Calculated properties

Crystal & Space group & System & Functional & Remark & Result & measured \\
\hline
CsHSe & Pm & - & rev-vdW-DF2 & - & average volume per atom 28.4 Å³ per atom & - \\
In2Al4P5Bi & P3m1 & - & optB88-vdW & - & density of states N(E) averaged over approximately EF ± 0.4 eV 0.064 states/eV per atom & - \\
La5YSc2O12 & P1 & - & DD-RSH-CAM & - & calculated bandgap energy 6.97 eV & - \\
lithium tetrafluoroborate & Cmcm & - & PET-MAD-S 1.6 (machine-learned potential) & - & ΔEf -3.19 eV atom⁻¹ & LiBF4 (P3121): formation enthalpy = -1838.4 kJ/mol (298 K) \\
magnesium sesquicarbide & C2/m & (100)-plane biaxial strain: +3% & HISS & - & calculated bandgap energy 1.95 eV & - \\
CaMgSi2Ge & Pm & - & PET-OMAD-S (machine-learned potential) & - & average volume per atom 22.9 Å³ per atom & - \\
magnesium silicide & Fm-3m & +1.5% shear deformation between [001] and [110] & v2-sregTM & - & calculated minimum direct band gap 2.155 eV & unstrained Mg2Si (Fm-3m): smallest direct gap = 2.17 eV (roughly, at 77 K, by reflectivity) \\
Pb2Hg2Zn3Te7 & R3m & keeping the Cd2Hg2Zn3Te7 lattice & DFT-HSE06 & - & calculated bandgap energy 0.93 eV & - \\
MnCoPtNi & Pmmm & - & DFT-HSE06 & - & magnetic moment 1.88 μ_B/atom & - \\
B2CO & I-42d & at 5 GPa & DFT-r2SCAN & without LO-TO splitting & ω_max(Γ) 1245 cm⁻¹ & - \\
Au6In & P4/mmm & - & SOGGA & - & average volume per atom 18.5 Å³ per atom & - \\
Hf2ZrTiN4 & P3m1 & - & DFT-r2SCAN & - & ΔEf -1.83 eV atom⁻¹ & - \\
RhAg3Zn4 & P4/mmm & - & SevenNet-l3i5 (machine-learned potential) & without LO-TO splitting & ω_max(Γ) 192 cm⁻¹ & - \\
Cu2NiO2 & R-3m & - & DFT-HSE06 & doubtful: it relaxed to a cell whose proportions differ from the given one's by over 8% & magnetic moment 0.37 μ_B/atom & - \\
tricalcium aluminate & I4/mmm & at 6 GPa & DFT (LDA) & - & average volume per atom 10.7 Å³ per atom & Ca3Al2O6 (Pm-3m) at ambient pressure: volume = 13.43 Å³/atom (diffraction) \\
Mg3ZrRh4 & R-3m & - & DFT-PBEsol & - & K0 143 GPa & - \\